First-principles data

Calculations on Eu3S4 (I-43d) with DFT-LDA yield a computed VBM–CBM gap of 0.0 eV. Experiment gives Eu3S4 (I-43d) an optical gap of 1.7 eV (Th3P4 type, optical absorption edge). Calculations on NaCl-type HoN with PBE0 (remark: 4f levels left out) yield a computed VBM–CBM gap of 1.5 eV. When HoN (Fm-3m) is measured, the smallest direct gap is 1.48 eV (film, optical spectroscopy). With rev-vdW-DF2, we obtain for α-Bi2O3 a computed VBM–CBM gap of 2.2 eV. Measurements on Bi2O3 (P21/c) find a band gap of 2.85 eV (α, monoclinic). Calculations on cadmium antimonide (CdSb) (Pbca) with revPBE yield a computed VBM–CBM gap of 0.0 eV. In experiments on it, the band gap is 0.47 eV (298 K). With DFT (PBEsol), we obtain for wurtzite MgTe a computed VBM–CBM gap of 2.4 eV. When it is measured, the band gap is 3.49 eV (β, wurtzite, direct). With r2SCAN+D4, we obtain for CoCO3 (R-3c) a computed VBM–CBM gap of 1.5 eV. Calculations on demicheleite-(I) (BiSI) with B3LYP (remark: it relaxed far from the starting structure) yield a computed VBM–CBM gap of 3.0 eV. When it is measured, the optical gap is 1.64 eV (optical absorption). With B3LYP, we obtain for Li2B4O7 (I41cd) a computed VBM–CBM gap of 7.6 eV. Experiment gives it an optical gap of 7.3 eV (absorption edge). Calculations on antifluorite K2S with B3LYP yield a computed VBM–CBM gap of 3.6 eV. With vdW-DF-cx, we obtain for chalcopyrite AgFeSe2 (I-42d) a computed VBM–CBM gap of 0.0 eV. When AgFeSe2 (I-42d) is measured, the band gap is 0.23 eV (chalcopyrite). Calculations on Gd(NO3)(OH)2 (P21) with vdW-DF2 yield a computed VBM–CBM gap of 3.0 eV. Calculations on α-TeO2 (P41212) with SCAN yield a computed VBM–CBM gap of 3.3 eV. When it is measured, the optical gap is 3.75 eV (α).